Q: What does r²SCAN give for TiNb₄V [No. 2]?
A: The volume is 17.3 Å³ per atom.

Task: estimate the r²SCAN result for Mg₆NiAg₂ [No. 189].
Answer: volume 18.5 Å³ per atom

Q: What does r²SCAN give for YPd₈Au₂ [No. 12]?
A: The volume is 16.2 Å³ per atom.

Q: What does r²SCAN+rVV10 give for Ac4Ir2Se [R-3m]?
A: The volume is 33.4 Å³ per atom.

Task: estimate the r²SCAN+rVV10 result for Fr₂CaBr₂Cl₂ [No. 139].
Answer: volume 37.8 Å³ per atom

Q: What does r²SCAN give for NaH₃Se₂O₆ [No. 14]?
A: The volume is 11.9 Å³ per atom.

Q: What does r²SCAN give for Rh2GaAl [Fm-3m]?
A: The volume is 13.3 Å³ per atom.

As measured, C6H13Cl2Fe2NO11 (Cc) has a volume of 11.45 Å³/atom (100 K, diffraction).
Task: estimate the r²SCAN+U+rVV10 result for C₆H₁₃Cl₂Fe₂NO₁₁ [No. 9].
Answer: volume 11.1 Å³ per atom

Q: What does r²SCAN give for MnRh₃Zn₄ [No. 123]?
A: The volume is 13.6 Å³ per atom.

Q: What does r²SCAN give for Cu₃B₂P₂O₉(HPO₄)(OH)₂ [No. 9]?
A: The volume is 9.6 Å³ per atom.

As measured, Ce2Mn3Cu9P7 (P-6) has a volume of 14.88 Å³/atom (173 K, diffraction).
Task: estimate the r²SCAN result for Ce₂Mn₃Cu₉P₇ [No. 174].
Answer: volume 14.6 Å³ per atom

Q: What does r²SCAN give for PtRhF₆ [No. 2]?
A: The volume is 12.4 Å³ per atom.

Q: What does r²SCAN give for Rh₁₀GeAs₄ [No. 166]?
A: The volume is 15.4 Å³ per atom.

Task: estimate the r²SCAN result for Ti₅Si₂P [No. 140].
Answer: volume 14.9 Å³ per atom

Task: estimate the r²SCAN result for Ba₃Rh₂IrO₉ [No. 166].
Answer: volume 13.9 Å³ per atom

Q: What does r²SCAN give for Na₆(AsF₆)F₆ [No. 2]?
A: The volume is 13.4 Å³ per atom.